Simulation summary

Compound  Symmetry  System  Theory  Remark  Result  expt.
Ni  Fm-3m  (001) surface, 12.1 Å film  DFT-PBEsol  -  nearest-neighbor distance averaged over all atoms 2.424 Å; z_max − z_min of the slab's atomic positions 10.30 Å; shortest nearest-neighbor distance 2.406 Å  -
CsSrBr3  Pnma  (001) surface, 8.1 Å film  WC  doubtful: it includes the strain energy of another functional's geometry  specific surface energy 0.2 J/m2  -
ZrPI  P3m1  two-dimensional (2D) nanosheet, thickness 1 layer  DFT-HSE06  -  calculated min. direct gap 2.683 eV  -
Zn₄MgO₅(110)  I4/mmm  8.5 Å thick film  DFT-r2SCAN  -  nearest-neighbor distance averaged over all atoms 2.112 Å; z_max − z_min of the slab's atomic positions 6.444 Å; shortest nearest-neighbor distance 2.080 Å  -
V₂CO₂  I4̄m2  two-dimensional (2D) nanosheet, thickness of 3 layers  PBE+U  -  magnetic moment per atom 0.4 Bohr magnetons per atom  -
MnSn₂ (manganese distannide)  I4/mcm  (101) face, 8.2 Å thick film  DFT-PBE  -  mean density of states in a window of roughly ±0.2 eV centred on E_F 0.641 states/eV per atom; electron spin polarization in an energy window around E_F -22.37 %; largest local spin magnetic moment μ_spin 3.307 μB  -
Zr₂Hf₃N₅  Immm  C-for-N substitution (C_N) (site 3 of 3), 20% C doping  DFT-PBEsol  -  mean density of states in a window of roughly ±0.4 eV centred on E_F 0.285 states/eV per atom  -
GeAs (germanium monoarsenide)  P4/mmm  -  DFT-PBE  -  volumetric mass density 6.090 g cm⁻³; nearest-neighbor distance averaged over all atoms 2.701 Å; average nearest-neighbor distance around Ge (CN = 6) 2.720 Å; average nearest-neighbor distance around As (CN = 6) 2.720 Å  GeAs (tetragonal high-pressure phase (distorted NaCl), quenched, I4mm): density = 6.1 g/cm³ (X-ray density)
CuCrO₂ (copper(I) chromite)  C2/m  -  WC  -  calculated largest energy gap near the Fermi level 1.273 eV; calculated energy gap between occupied and unoccupied states 1.273 eV  CuCrO2 (R-3m): band gap = 3.2 eV
Ta₃Hf₂  C2/m  -  DFT (LDA)  -  cell volume per atom 19 Å3/atom  -
Al₂Ga₂InP₅(100)  Imm2  7.8 Å thick film  PBE+D3  -  E_vac − E_CBM 4.1 eV  -
NiAl5  P2/m  neutral Ni-on-Al antisite (next to 8 Al and 4 Ni), 36-atom cell, Al-rich  DFT-PBEsol  -  ΔE_f -0.2 eV  -
ZrHf₂Se₆  P3̄1m  two-dimensional (2D) nanosheet, thickness of 3 layers  PBE0@PBE  -  calculated min. direct gap 2.723 eV  -
θ-aluminium oxide(001)  C2/m  10.9 Å thick film  rigid-ion Morse (force field)  -  specific surface energy 2.4 J/m2  Al2O3 (phase not stated): mean surface energy = 0.905 J/m² (face)
Hg4Zn4SeS3Te4  Pm  -  Stillinger-Weber (force field)  -  cell volume per atom 26 Å3/atom  -
MoTiN(110)  I4₁md  5.9 Å thick film  DFT (LDA)  -  WF 3.8 eV  -
NiPdSi₂  -  (010)-oriented film, thickness ≈ 12 Å, indices referred to the ordered cell  optB88-vdW  -  mean density of states in a window of roughly ±0.2 eV centred on E_F 0.449 states/eV per atom  -
Pd₃B(001)  Pnma  4.8 Å thick film  r²SCAN+rVV10  -  WF 4.9 eV  -
ZnAl2  P-3m1  -  DFT-PBE  -  cell volume per atom 16 Å3/atom  -
OsRb₂Br₆(111)  Fm3̄m  11.9 Å thick film  WC  -  WF 4.8 eV  -
demicheleite-(I) (bismuth sulfide iodide)  -  (010) face, 8.3 Å thick film  HSE06@PBE  -  calculated energy gap 2.8 eV  bulk BiSI (Pnma): band gap = 1.5 eV (powder, room-temperature diffuse reflectance)
monoclinic zirconium oxide(001)  P2₁/c  10.6 Å thick film  DFT (LDA)  -  E_vac − E_CBM 3.7 eV  ZrO2 (phase not stated): electron affinity = 2.5 eV
CoFe₃  Pmma  -  DFT (LDA)  -  magnetic moment per atom 2.3 Bohr magnetons per atom  CoFe3 (phase not stated): saturation moment per atom = 2.5 μB (approximate peak value of Fe-Co alloys near this composition)
SrAl2Ga2  I4/mmm  -  PBEsol+D3(BJ)  doubtful: it includes the strain energy of another functional's geometry  ΔH_mix relative to SrAl₄ (I4/mmm) and SrGa₄ (I4/mmm) -67.98 meV atom⁻¹  -
Al₂CS(112̄0)  R3̄m  8.0 Å thick film  DFT-PBE  -  WF 4.8 eV  -
rutile hafnium dioxide(001)  -  6.4 Å thick film  DFT-PBEsol  -  ionization energy 6.5 eV  -
Mn2CoNi  P4/mmm  -  DFT-PBEsol  -  mean Fermi velocity ⟨v_F⟩ 2.570 10⁵ m/s; electron spin polarization in an energy window around E_F 42.92 %; largest local spin magnetic moment μ_spin 3.086 μB  -
In₂AlB₃N₆  P31m  -  DFT-PBEsol  -  volumetric mass density 5.367 g cm⁻³; nearest-neighbor distance averaged over all atoms 1.682 Å; unit cell dimension a 5.158 Å; c-axis length 5.010 Å; average nearest-neighbor distance around Al (CN = 4) 1.846 Å; average nearest-neighbor distance around In (CN = 4) 2.061 Å  -
ε-ZrH2  I4/mmm  neutral B interstitial, 24-atom cell  DFT-PBEsol  -  mean density of states in a window of roughly ±0.4 eV centred on E_F 0.261 states/eV per atom  -
Zr2TiSnN4Cl4  Fmm2  -  PBE+D3(BJ)  -  average nearest-neighbor distance around Sn (CN = 4) 2.233 Å  -
Ga₄Sb₃P  P4̄3m  -  PET-OMat-S (machine-learned potential)  -  Hill shear modulus 30.71 GPa; E_VRH 76.43 GPa; ΔH_mix relative to GaSb (F4̄3m) and GaP (F4̄3m) 44.56 meV atom⁻¹; Poisson's ratio (Voigt–Reuss–Hill average) 0.244; Vickers hardness H_V from an empirical formula 4.637 GPa; longitudinal wave velocity of the polycrystalline aggregate 4.226 km/s  -
ScAg2  I4/mmm  -  PET-OMAD-S (machine-learned potential)  -  cell volume per atom 18 Å3/atom  -